Computed values

[revPBE] Fe (Fm-3m), (110) surface, 10.8 Å film (remark: doubtful): calculated E_gap = 0.00 eV; vs experimental value: bulk Fe (Im-3m): band gap = 0 eV (a metal, no gap)
[PBE+D3(BJ)] CsKBi2O6 (Fm-3m): calculated E_gap = 0.00 eV